{"formula": "Cd2Zn2SSe3", "sg": "P3m1", "xc": "vdW-DF-C09", "volume [Å³/atom]": 25.1}
{"formula": "tetragonal FeMn₃Pt₄", "sg": "I4/mmm, No. 139", "xc": "r2SCAN meta-GGA", "remark": "not the ground state", "volume [Å³/atom]": 14.8}
{"formula": "rhombohedral Sc₂SeTe₂", "sg": "R3̄m, No. 166", "case": "under biaxial strain of +2.4% in the (0001) plane, other dimensions fixed", "xc": "rVV10", "calculated band gap [eV]": 0.41}
{"formula": "Ni2CoGaO6", "sg": "R3", "case": "+1% biaxial strain in the (0001) plane", "xc": "HSE06 hybrid DFT", "magnetic moment [μB/atom]": 0.20}
{"formula": "AgAu2PSe4", "sg": "I-42m", "xc": "DFT (PBEsol)", "volume [Å³/atom]": 24.0}
{"formula": "rhombohedral ScCdPS", "sg": "R3m, No. 160", "xc": "PET-OMAD-S (machine-learned potential)", "formation energy [eV/atom]": -0.83}
{"formula": "rhombohedral CrLaH₆", "sg": "R3̄m, No. 166", "xc": "DFT (PBEsol)", "volume [Å³/atom]": 9.0}
{"formula": "monoclinic CrRbS₂", "sg": "C2/c, No. 15", "xc": "HSE06 hybrid DFT", "remark": "doubtful: it relaxed to a cell whose proportions differ from the given one's by over 8%", "volume [Å³/atom]": 29.8}
{"formula": "Pb4Ge3Sn", "sg": "Cmm2", "case": "+1% biaxial strain in the (100) plane", "xc": "HSE06 hybrid DFT", "density of states within about 0.2 eV of the Fermi level [states/eV per atom]": 0.205}
{"formula": "tetragonal AlCu₃Te₄", "sg": "I4̄2m, No. 121", "xc": "PET-OMAD-S (machine-learned potential)", "formation energy [eV/atom]": -0.12}
{"formula": "monoclinic Si₅C", "sg": "P2/m, No. 10", "case": "ε_biax = -1.5% in the (001) plane", "xc": "GFN1-xTB (tight binding)", "density of states within about 0.4 eV of the Fermi level [states/eV per atom]": 0.171, "energy relative to the unstrained cell [meV/atom]": 5.560, "mean in-plane stress, positive in tension [GPa]": -3.301}
{"formula": "triclinic C₃H₃N₇O₃", "sg": "P1̄, No. 2", "case": "ε_biax = -0.8% in the (100) plane", "xc": "HSE06+D3", "volume [Å³/atom]": 10.9, "experiment": "unstrained C3H3N7O3 (P-1): volume 10.86 Å³/atom (150 K, diffraction)"}
{"formula": "monoclinic Ca₆LiNa₂N₃S₃", "sg": "C2/m, No. 12", "xc": "PBEsol+D3", "remark": "doubtful: it includes the strain energy of another functional's geometry", "formation energy [eV/atom]": -1.45}
{"formula": "tetragonal AlGaSe₂", "sg": "I4/mcm, No. 140", "case": "ε_biax = +0.5% in the (001) plane", "xc": "HSE06 hybrid DFT", "volume [Å³/atom]": 23.9}
{"formula": "rhombohedral iridium triiodide", "sg": "R3̄, No. 148", "xc": "rVV10", "volume [Å³/atom]": 33.3}
{"formula": "orthorhombic Ag₄TiMg", "sg": "Cmmm, No. 65", "case": "+1.5% [100] uniaxial strain", "xc": "r2SCAN meta-GGA", "longest distance from Ag to its first shell of neighbours [Å]": 2.957, "mean transverse strain [%]": -0.304}
{"formula": "MgZrCoRh", "sg": "P-42m", "xc": "HSEsol+SOC", "density of states within about 0.4 eV of the Fermi level [states/eV per atom]": 0.255}
{"formula": "L12 Pt3Ag", "sg": "Pm-3m", "case": "+0.75% uniaxial strain along [111]", "xc": "WC", "remark": "doubtful", "density of states within about 0.2 eV of the Fermi level [states/eV per atom]": 0.949}
{"formula": "trigonal Al₂CuCo₃", "sg": "P3m1, No. 156", "case": "pressurized to 4.5 GPa", "xc": "DFT-LDA", "density of states within about 0.2 eV of the Fermi level [states/eV per atom]": 0.975, "spin polarisation near the Fermi level [%]": -16.49, "largest spin moment on one atom [μB]": 0.992}
{"formula": "tetragonal Pd₂Ir", "sg": "I4/mmm, No. 139", "case": "at the lattice parameters of CoPd₂", "xc": "r2SCAN meta-GGA", "elastic Debye temperature [K]": 374.7}
{"formula": "monoclinic ScAsS₂", "sg": "C2/c, No. 15", "xc": "r2SCAN+SOC", "density of states within about 0.2 eV of the Fermi level [states/eV per atom]": 0.202}
{"formula": "hexagonal tungsten(IV) selenide", "sg": "P6̄m2, No. 187", "case": "pressurized to 1.5 GPa", "xc": "DFT-LDA", "electron effective mass [m_e]": 0.46}
{"formula": "tetragonal CClN", "sg": "I4mm, No. 107", "case": "pressurized to 3 GPa", "xc": "HSE06+BSE", "binding energy of the lowest direct exciton [eV]": 2.458, "energy of the lowest bright exciton [eV]": 4.971, "refractive index at 589 nm with excitons": 1.788}
{"formula": "P", "sg": "R-3m", "case": "+2.4% uniaxial strain along [0001]", "xc": "rVV10", "calculated band gap [eV]": 2.10, "experiment": "unstrained P (orthorhombic black phosphorus (A17), Cmce): band gap 0.35 eV"}
{"formula": "monoclinic GaIn₄Sb₂As₃", "sg": "Cm, No. 8", "case": "ε_biax = -1% in the (100) plane", "xc": "GAM", "volume [Å³/atom]": 32.1}
{"formula": "cubic BiLiCs₂Cl₆", "sg": "Fm3̄m, No. 225", "case": "at the lattice parameters of Cs₂LiInCl₆", "xc": "r2SCAN meta-GGA", "bulk modulus [GPa]": 35}
{"formula": "orthorhombic CrZrHf₂N₄", "sg": "Pmmm, No. 47", "xc": "r2SCAN+rVV10", "remark": "doubtful: it includes the strain energy of another functional's geometry", "formation energy [eV/atom]": -1.76}
{"formula": "anticotunnite lithia", "case": "-1.5% [001] uniaxial strain", "xc": "HSE06 hybrid DFT", "longest distance from O to its first shell of neighbours [Å]": 2.087, "mean transverse strain [%]": 0.246}
{"formula": "LiAs3O8", "sg": "C2/m", "case": "+1.5% biaxial strain in the (001) plane", "xc": "DD-r2SCANH", "calculated smallest direct gap [eV]": 4.146}
{"formula": "monoclinic Au₃AlO₆", "sg": "C2/m, No. 12", "case": "+1% [010] uniaxial strain", "xc": "HSE06 hybrid DFT", "calculated band gap [eV]": 2.30}
{"formula": "Cu4Co8Sn3Si", "sg": "R-3m", "case": "at 4 GPa", "xc": "DFT (PBEsol)", "spin polarisation near the Fermi level [%]": -3.21, "largest spin moment on one atom [μB]": 0.179}
{"formula": "Ta4IrCd3", "sg": "Pmmm", "xc": "r2SCAN meta-GGA", "density of states within about 0.2 eV of the Fermi level [states/eV per atom]": 0.471}